According to GW (G0W0@PBE), orthorhombic CaMgAsI (space group No. 25) (+3% biaxial strain in (001), no Poisson relaxation) has a calculated minimum direct band gap of 2.218 eV. Measurements on AgSbO3 (Fd-3m) find a band gap of 2.3 eV (powder, spectroscopic ellipsometry). According to r2SCAN+rVV10, rhombohedral AgSbO3 (space group No. 167) (remark: doubtful: the gap is so narrow that the bands may be crossed or inverted) has a calculated minimum direct band gap of 0.111 eV. According to PBEsol, AgInAsCl (space group P3m1) (+2% biaxial strain in the (0001) plane, other dimensions held) has a calculated minimum direct band gap of 0.182 eV. At the HSE06 level, orthorhombic Al2Sc2InGa2N7 (space group No. 44) shows a calculated minimum direct band gap of 2.746 eV. At the PBEsol level, a two-dimensional (2D) nanosheet of CdCl2 (ΔL/L_0 = +3% along the in-plane direction orthogonal to a shortest lattice vector, other dimensions clamped) shows a calculated minimum direct band gap of 3.915 eV. At the GLLB-SC level, Ge2STe (space group Cm) (-2.25% biaxial strain in the (100) plane) shows a calculated minimum direct band gap of 0.533 eV. According to HSE06@PBE, Cd3Be3SSe5 (space group P3m1) has a calculated minimum direct band gap of 1.774 eV. According to GW (G0W0@PBEsol), HT-LiCoO2 (+3% strain applied along the [0001] axis) has a calculated minimum direct band gap of 1.892 eV. In the lab, RbCl (Fm-3m) shows a band gap of 8.2 eV (rocksalt, 80 K, direct, Γ15(3/2)-Γ1 interband threshold, optical absorption). At the PBE level, B1 RbCl shows a calculated minimum direct band gap of 4.961 eV. At the TASK level, Sr2ZrTiO6 (space group I4/m) (+3% biaxial strain in the (110) plane) shows a calculated minimum direct band gap of 3.318 eV. According to r²SCAN, cubic Rb2PdI6 (space group No. 225) (+3% strain applied along the [111] axis) (remark: doubtful: the gap is so narrow that the bands may be crossed or inverted) has a calculated minimum direct band gap of 0.121 eV. At the HSE03 level, a two-dimensional (2D) nanosheet of GeSSe (same cell size and shape as PtSSe) shows a calculated minimum direct band gap of 1.283 eV. At the HSE06@PBE level, trigonal PbSiN2 (space group No. 156) (under biaxial strain of +0.5% in the (0001) plane) shows a calculated minimum direct band gap of 1.938 eV. According to GW (G0W0@PBE), InBN2 (space group Pmn21) has a calculated minimum direct band gap of 1.954 eV. Experiment gives ZnSnAs2 (I-42d) a band gap of 0.65 eV. At the HSE06 level, chalcopyrite ZnSnAs2 shows a calculated minimum direct band gap of 0.591 eV. At the PBEsol level, hexagonal Ga2AlBN4 (space group No. 187) shows a calculated minimum direct band gap of 1.493 eV.